DFT results

When KCl is calculated with revPBE, the volume is 35.2 Å³/atom. When it is measured, the volume is 31.15 Å³/atom (diffraction).
When monoclinic K₃Ta₂AsS₁₁ (space group #9) is calculated with revPBE+D3, the volume is 23.4 Å³/atom. Experiment gives it a volume of 24.22 Å³/atom (100 K, diffraction).
When greenockite (CdS) is calculated with RPBE, the volume is 27.1 Å³/atom. Measurements on CdS (P63mc) find a volume of 25.12 Å³/atom (diffraction).
We ran HSE on rock-salt MgS (space group #225) and found that its volume is 17.6 Å³/atom. Experimentally, it has a volume of 17.61 Å³/atom (diffraction).
We ran B3LYP on cubic GdPd₃ (space group #221) and found that its volume is 18.4 Å³/atom. Experimentally, GdPd3 (Pm-3m) has a volume of 16.98 Å³/atom (diffraction).
We ran r²SCAN+D3 on tetragonal Tl₂TeBr₆ (space group #128) (remark: D3 may have made this false) and found that its volume is 34.2 Å³/atom. Measurements on it find a volume of 33.10 Å³/atom (diffraction).
We ran MS2 on chalcopyrite AgAlS₂ and found that its volume is 21.1 Å³/atom. In experiments on AgAlS2 (I-42d), the volume is 20.80 Å³/atom (diffraction).
When dolomite CaMg(CO3)2 (space group R-3) is calculated with PET-OMATPES (a learned potential that was trained on r²SCAN), at its own relaxed structure and not DFT's, the volume is 10.7 Å³/atom. Experiment gives it a volume of 10.67 Å³/atom (297 K, diffraction).
When CoSn-type RhPb is calculated with vdW-DF-cx, the volume is 20.7 Å³/atom. In experiments on it, the volume is 20.61 Å³/atom (diffraction).
When titanite-type CaSi2O5 (space group C2/c) is calculated with BLYP, the volume is 10.6 Å³/atom. In the lab, it shows a volume of 10.00 Å³/atom (diffraction).
We ran PBE+D3 on andradite garnet Ca₃Fe₂Si₃O₁₂ and found that its volume is 11.1 Å³/atom. Experiment gives it a volume of 10.97 Å³/atom (293 K, diffraction).
We ran r²SCAN+rVV10 on PrRu4P12 (space group Im-3) and found that its volume is 15.4 Å³/atom.